Calculated properties

With PBEsol, we obtain for B1 ScS (at 7.5 GPa) a lattice constant a of 5.044 Å, a ρ of 3.987 g/cm3, an average nearest-neighbor distance of 2.522 Å, a minimum first-shell distance around S of 2.522 Å, a distance from sulfur to the furthest atom in its first coordination sphere of 2.522 Å and a relative volume change of -5.794 %. Experiment gives ScS (Fm-3m) at ambient pressure a = 5.172 Å (300 K, powder X-ray diffraction) and a density of 3.66 g/cm³ (x-ray).
With PBEsol, we obtain for tetragonal B1 Ga1 P2 (P-4m2) (at 1.5 GPa) a lattice constant a of 3.457 Å, a cell parameter along the c axis of 5.114 Å, a ρ of 3.872 g/cm3, an average nearest-neighbor distance of 2.094 Å, a minimum first-shell distance around B of 2.032 Å and a distance from boron to the furthest atom in its first coordination sphere of 2.032 Å.
With PBEsol, we obtain for trigonal Al1 B1 N1 P1 (P3m1) (at 2 GPa) a lattice constant a of 3.147 Å, a cell parameter along the c axis of 5.289 Å, a ρ of 3.030 g/cm3, an average nearest-neighbor distance of 1.761 Å, a minimum first-shell distance around N of 1.588 Å and a distance from nitrogen to the furthest atom in its first coordination sphere of 1.588 Å.
With PBEsol, we obtain for β-brass (CuZn) (Pm-3m) (+2% biaxial strain in the (111) plane) a lattice constant a of 2.937 Å, a ρ of 8.451 g/cm3, an average nearest-neighbor distance of 2.493 Å, a minimum first-shell distance around Cu of 2.493 Å, a distance from copper to the furthest atom in its first coordination sphere of 2.561 Å and a perpendicular strain ε⊥ along the (111) normal of -1.036 %. As measured, unstrained CuZn (zhanghengite, Pm-3m) has a density of 8.32 g/cm³ (calculated from X-ray cell). As measured, unstrained CuZn (β-brass, CsCl type, Pm-3m) has a = 2.94 Å (298 K).
Calculations on rock salt RbF with PBEsol yield a lattice constant a of 5.610 Å, a ρ of 3.931 g/cm3, an average nearest-neighbor distance of 2.805 Å and an average distance from Rb to its 6 nearest neighbors of 2.805 Å. As measured, it has a = 5.63 Å (NaCl structure, x-ray diffraction) and a density of 3.843 g/cm³ (rock salt, 300 K, X-ray density).
With PBEsol, we obtain for CdAg (Pm-3m) a lattice constant a of 3.312 Å, a ρ of 10.07 g/cm3, an average nearest-neighbor distance of 2.868 Å and an average distance from Cd to its 8 nearest neighbors of 2.868 Å. When it is measured, a = 3.33 Å (β', B2, phase below 210 °C).
Calculations on rutile SnO2 (P42/mnm) (biaxial ε∥ = -3%, (001) plane) with PBEsol yield a lattice constant a of 4.628 Å, a cell parameter along the c axis of 3.291 Å, a ρ of 7.103 g/cm3, an average nearest-neighbor distance of 2.010 Å, a minimum first-shell distance around O of 2.010 Å and a distance from oxygen to the furthest atom in its first coordination sphere of 2.073 Å. In experiments on unstrained SnO2 (cassiterite, P42/mnm), a = 4.73, c = 3.18 Å. In experiments on unstrained SnO2 (tetragonal, P42/mnm), the density is 6950 kg/m³ (293 K).
Calculations on hexagonal Cr1 Si2 (P6422) with r2SCAN yield a lattice constant a of 4.366 Å, a cell parameter along the c axis of 6.317 Å, a ρ of 5.167 g/cm3 and an average nearest-neighbor distance of 2.453 Å. Experiment gives Cr1 Si2 (P6422) a = 4.431, c = 6.364 Å (single crystal, XRD) and a density of 4910 kg/m³ (C40).
Calculations on rhombohedral La1 Zn1 (R-3m) with r2SCAN yield a lattice constant a of 5.306 Å, a cell parameter along the c axis of 6.492 Å, a ρ of 6.429 g/cm3, an average nearest-neighbor distance of 3.246 Å and an average distance from Zn to its 8 nearest neighbors of 3.248 Å.
Calculations on cubic Al1 Nb1 Ru2 (Fm-3m) (at 6 GPa) with PBEsol yield a lattice constant a of 6.077 Å, a ρ of 9.530 g/cm3, an average nearest-neighbor distance of 2.631 Å, a minimum first-shell distance around Nb of 2.631 Å, a distance from niobium to the furthest atom in its first coordination sphere of 2.631 Å and a relative volume change of -2.251 %. Experimentally, Al1 Nb1 Ru2 (Fm-3m) at ambient pressure has a = 6.135 Å (diffraction).
Calculations on cubic RuTe2 with PBEsol yield a lattice constant a of 6.375 Å, a ρ of 9.132 g/cm3 and an average nearest-neighbor distance of 2.637 Å. Experiment gives it a = 6.37 Å (C2 (pyrite type), diffraction) and a density of 9.066 g/cm³ (pyrite).
Calculations on rock-salt SrTe (Fm-3m) (at 0.5 GPa) with PBEsol yield a lattice constant a of 6.570 Å, a ρ of 5.040 g/cm3, an average nearest-neighbor distance of 3.285 Å, a minimum first-shell distance around Te of 3.285 Å, a distance from tellurium to the furthest atom in its first coordination sphere of 3.285 Å and a relative volume change of -1.336 %. As measured, SrTe (rock salt, Fm-3m) at ambient pressure has a = 6.65 Å. As measured, SrTe (rock-salt, Fm-3m) at ambient pressure has a density of 4.83 g/cm³.
Calculations on face-centered cubic Ru with r2SCAN (remark: doubtful) yield a lattice constant a of 3.790 Å, a ρ of 12.33 g/cm3 and an average nearest-neighbor distance of 2.680 Å. Experimentally, Ru (hcp, P63/mmc) has a density of 12.4 g/cm³ (298 K).
With r2SCAN, we obtain for cubic Nb (Im-3m) a lattice constant a of 3.302 Å, a ρ of 8.573 g/cm3, an average nearest-neighbor distance of 2.859 Å, a minimum first-shell distance around Nb of 2.859 Å and a distance from niobium to the furthest atom in its first coordination sphere of 2.859 Å. As measured, it has a = 3.303 Å (bcc, 293 K) and a density of 8.57 g/cm³ (bc cubic, 293 K).
With PBEsol, we obtain for InAlN2 (R3m) (+0.5% biaxial strain in the (0001) plane) a lattice constant a of 3.314 Å, a cell parameter along the c axis of 16.33 Å, a ρ of 5.444 g/cm3, an average nearest-neighbor distance of 1.954 Å, a minimum first-shell distance around Al of 1.863 Å and a distance from aluminum to the furthest atom in its first coordination sphere of 1.991 Å.
Calculations on rock salt HfN (Fm-3m) with PBEsol yield a lattice constant a of 4.497 Å, a ρ of 14.06 g/cm3, an average nearest-neighbor distance of 2.249 Å and an average distance from Hf to its 6 nearest neighbors of 2.249 Å. Experimentally, it has a = 4.52 Å (experimental value quoted from Structure Reports) and a density of 13840 kg/m³.
Calculations on hcp Re (P63/mmc) with PBEsol yield a lattice constant a of 2.751 Å, a cell parameter along the c axis of 4.444 Å, a ρ of 21.24 g/cm3, an average nearest-neighbor distance of 2.731 Å, a minimum first-shell distance around Re of 2.731 Å and a distance from rhenium to the furthest atom in its first coordination sphere of 2.751 Å. Experiment gives it a = 2.76, c = 4.458 Å (293 K) and a density of 21 g/cm³ (hex).
Calculations on cubic perovskite BaSnO3 with PBEsol yield a lattice constant a of 4.128 Å, a ρ of 7.178 g/cm3, an average nearest-neighbor distance of 2.235 Å, a minimum first-shell distance around O of 2.064 Å and a distance from oxygen to the furthest atom in its first coordination sphere of 2.064 Å. Experimentally, BaSnO3 (Pm-3m) has a = 4.116 Å (cubic perovskite) and a density of 7.24 g/cm³ (cubic, 298 K).
Calculations on hexagonal Au1 Ge1 Sc1 (P63mc) (biaxial ε∥ = +1%, (0001) plane) with PBEsol yield a lattice constant a of 4.353 Å, a cell parameter along the c axis of 6.736 Å, a ρ of 9.449 g/cm3, an average nearest-neighbor distance of 2.678 Å, a minimum first-shell distance around Sc of 2.840 Å and a distance from scandium to the furthest atom in its first coordination sphere of 3.368 Å. In the lab, unstrained Au1 Ge1 Sc1 (P63mc) shows a = 4.308, c = 6.846 Å (diffraction).
Calculations on trigonal ordered Sc0.5Ga0.5N (P3m1) (biaxial ε∥ = +1.5%, (0001) plane) with PBEsol yield a lattice constant a of 3.409 Å, a cell parameter along the c axis of 5.115 Å, a ρ of 4.603 g/cm3, an average nearest-neighbor distance of 1.991 Å, a minimum first-shell distance around Ga of 1.946 Å and a distance from gallium to the furthest atom in its first coordination sphere of 2.030 Å.
Calculations on rock salt ZrC (Fm-3m) with PBEsol yield a lattice constant a of 4.669 Å, a ρ of 6.737 g/cm3 and an average nearest-neighbor distance of 2.334 Å. When it is measured, a = 4.693 Å and the density is 6.66 g/cm³ (face-centred cubic, theoretical density).
With r2SCAN, we obtain for zinc blende CdSe (F-43m) a lattice constant a of 6.138 Å, a ρ of 5.496 g/cm3, an average nearest-neighbor distance of 2.658 Å and a closest interatomic contact involving cadmium of 2.658 Å. As measured, it has a = 6.05 Å (β (cubic)) and a density of 5.66 g/cm³ (zinc blende).
Calculations on cubic BAs (F-43m) (at 7.5 GPa) with PBEsol yield a lattice constant a of 4.704 Å, a ρ of 5.470 g/cm3, an average nearest-neighbor distance of 2.037 Å, a minimum first-shell distance around As of 2.037 Å, a distance from arsenic to the furthest atom in its first coordination sphere of 2.037 Å and a relative volume change of -4.704 %. In experiments on BAs (F-43m) at ambient pressure, the density is 5.22 g/cm³. In experiments on BAs (zinc blende, F-43m) at ambient pressure, a = 4.777 Å (single crystal, 300 K, single-crystal XRD).
With PBEsol, we obtain for antifluorite Li2Se (at 4 GPa) a lattice constant a of 5.794 Å, a ρ of 3.171 g/cm3, an average nearest-neighbor distance of 2.509 Å, a minimum first-shell distance around Li of 2.509 Å, a distance from lithium to the furthest atom in its first coordination sphere of 2.509 Å and a relative volume change of -8.936 %. Measurements on Li2Se (Fm-3m) at ambient pressure find a density of 2.91 g/cm³. Measurements on Li2Se (antifluorite, Fm-3m) at ambient pressure find a = 6.002 Å.